stannite copper zinc germanium selenide (I-42m) by DFT-PBEsol => volume per atom 21.5 Å³/atom [measured: volume = 21.73 Å³/atom (diffraction)]
RhPt2Al2 (P-3m1) by DFT-PBEsol => volume per atom 14.9 Å³/atom
Li2AlGaI8 (C2), +1.5% uniaxial strain along [001] by DFT-PBEsol => volume per atom 39.3 Å³/atom
ordered Zr0.5Ti0.5Te2 (P2/m), -1.2% biaxial strain in the (100) plane by DFT (LDA) => volume per atom 26.5 Å³/atom
Hf2SnS2Se4 (P3m1), +2% uniaxial strain along [11-20] by MACE-MPA-0+D3(BJ) (machine-learned potential) => volume per atom 24.0 Å³/atom
YCuMnGe2 (I-4m2), +0.75% uniaxial strain along [110] by HISS => volume per atom 18.0 Å³/atom
Ni3N (nickel nitride) (P-6m2) by DFT-PBEsol => volume per atom 9.4 Å³/atom
PbSnSSe (P2/m), -1.5% uniaxial strain along [100] by optB88-vdW => volume per atom 27.3 Å³/atom
BeZn4S4Te (R3m) by PET-MAD-S 1.6 (machine-learned potential) => volume per atom 20.2 Å³/atom
SrSbAs (P3m1) by DFT-PBEsol => volume per atom 28.9 Å³/atom
NbWRu6Si4 (I4/mmm), +0.5% uniaxial strain along [001] by DFT-r2SCAN => volume per atom 13.3 Å³/atom
NiAlP (F-43m) by DFT (LDA) => volume per atom 13.0 Å³/atom
YNi4Cu (F-43m) by DFT-HSE06 => volume per atom 13.2 Å³/atom
RbPSe3 (Immm) by DFT-PBEsol => volume per atom 29.6 Å³/atom [measured: RbPSe3 (P3121): volume = 29.22 Å³/atom (100 K, diffraction)]
CaAl2S4 (calcium thioaluminate) (Cccm) by PET-OMat-S (machine-learned potential) => volume per atom 22.4 Å³/atom
CaZr2Pd2 (I4/mmm) by HISS => volume per atom 23.3 Å³/atom
SrLa2F8 (C2/m) by vdW-DF-cx => volume per atom 15.1 Å³/atom
TlCdInI2Br4 (C2) by DFT-HSE06 => volume per atom 38.3 Å³/atom
MgZn3Se3Te (Amm2), +1.5% biaxial strain in the (001) plane by DFT-PBEsol => volume per atom 24.9 Å³/atom
CsNO2 (Cm) by DFT-HSE06 => volume per atom 25.3 Å³/atom
L12 NbRu3 (Pm-3m), -0.8% biaxial strain in the (111) plane by DFT-PBEsol => volume per atom 14.1 Å³/atom
β-cristobalite silica (I-42d) by N12 => volume per atom 15.9 Å³/atom [measured: SiO2 (P3121): volume = 12.58 Å³/atom (diffraction)]
Ta5Cu (C2/m) by r2SCAN+rVV10 => volume per atom 16.9 Å³/atom
ordered InAs0.5Sb0.5 (C2/m) by HISS => volume per atom 25.1 Å³/atom